We ran RS-DDH on NaAlSiO4 (space group I-4) and found that its calculated band gap is 9.00 eV. When AsSeCl (space group P21/m) is calculated with TASK, the calculated band gap is 1.62 eV. When RhAsSe (space group P213) is calculated with HSE06, the calculated band gap is 1.52 eV. When ordered Sc0.5In0.25Al0.25N (space group Cmmm) is calculated with HSE06, the calculated band gap is 2.08 eV. When Ag2PbBr4 (space group C2/m) ((010) in-plane biaxial strain of -0.75%) is calculated with r2SCAN (remark: doubtful: it relaxed to a cell whose proportions differ from the given one's by over 8%), the calculated band gap is 2.76 eV. When NaNbO2 (space group R3m) is calculated with HSE06, the calculated band gap is 2.26 eV. When Mg3Cd3Se2Te4 (space group P3m1) (+1% biaxial strain in the (0001) plane) is calculated with LMBJ, the calculated band gap is 2.00 eV. When YCuSe2 (space group C2/m) is calculated with SCAN0, the calculated band gap is 2.86 eV. When Cs2SrPbCl6 (space group Fm-3m) (on the lattice of Cs2SrCdCl6) is calculated with DD-RSH-CAM, the calculated band gap is 6.50 eV. When In2NSb (space group R3m) is calculated with r2SCAN, the calculated band gap is 0.00 eV. When RuTi3CN (space group Amm2) (same cell size and shape as HfTi3CN) is calculated with vdW-DF, the calculated band gap is 0.00 eV. We ran r2SCAN+D3(BJ) on La3LuLi4O4 (space group I4mm) and found that its calculated band gap is 0.00 eV. We ran HISS+SOC on AgIn3Sb2Te2 (space group P-4m2) ((001) in-plane biaxial strain of +2%) and found that its calculated band gap is 0.43 eV. We ran PBEsol+D3(BJ) on SrMg2P2O8 (space group R-3) and found that its calculated band gap is 5.45 eV. We ran HSE06 on Nb2SiC (space group P63/mmc) and found that its calculated band gap is 0.00 eV. We ran r2SCAN on GeO (space group P213) and found that its calculated band gap is 3.00 eV. We ran HSE03 on Fe2O3 (space group R-3c) (remark: doubtful) and found that its calculated band gap is 1.82 eV. As measured, Fe2O3 (R-3c) has a band gap of 2.2 eV (hematite). When CuAg3O2 (space group C2/m) is calculated with HSEsol, the calculated band gap is 1.41 eV. When wurtzite CdS (space group P63mc) is calculated with HISS+SOC, the calculated band gap is 2.68 eV. Measurements on CdS (P63mc) find a band gap of 2.4 eV (greenockite). We ran PBEsol on Sc2NbAlC (space group P4/mmm) (same cell size and shape as Sc2ZrAlC) and found that its calculated band gap is 0.00 eV. When NaLuPo2 (space group R-3m) (+2.4% [11-20] uniaxial strain, lateral dimensions fixed) is calculated with vdW-DF-C09, the calculated band gap is 0.91 eV. We ran HSE06 on 4H-ZnS (space group P63mc) and found that its calculated band gap is 3.44 eV. As measured, it has a band gap of 3.85 eV (4H). We ran DD-r2SCANH on A-type Y2O3 (space group P-3m1) (+1.6% biaxial strain in the (0001) plane) and found that its calculated band gap is 6.65 eV. In the lab, unstrained Y2O3 (cubic, Ia-3) shows a band gap of 5.6 eV. We ran LDA on NbFe2Ga (space group Fm-3m) (on the lattice of VFe2Ga) and found that its calculated band gap is 0.00 eV. When In3Al2P3Sb2 (space group R3m) (+2.25% shear strain between [11-20] and [0001]) is calculated with HSE06, the calculated band gap is 0.23 eV. When Al2In2SnO8 (space group C2/m) is calculated with LDA, the calculated band gap is 2.35 eV. We ran PBEsol on ordered Zr0.5Ti0.5WN (space group Amm2) and found that its calculated band gap is 0.00 eV. When BaZnO2 (space group Cmcm) (external pressure of 5 GPa) is calculated with HSE06, the calculated band gap is 4.04 eV. We ran mBEEF on YScCTe (space group P63mc) (same cell size and shape as YScCSe) and found that its calculated band gap is 0.00 eV. We ran HSE06 on V3PtS3Se5 (space group P3m1) (on the lattice of Sn3PtS3Se5) and found that its calculated band gap is 0.00 eV. When A15 Nb3Ga is calculated with HSE06, the calculated band gap is 0.00 eV. In experiments on it, the band gap is 0 eV (a metal, no gap). We ran WC on MoAlC (space group P4/nmm) and found that its calculated band gap is 0.00 eV.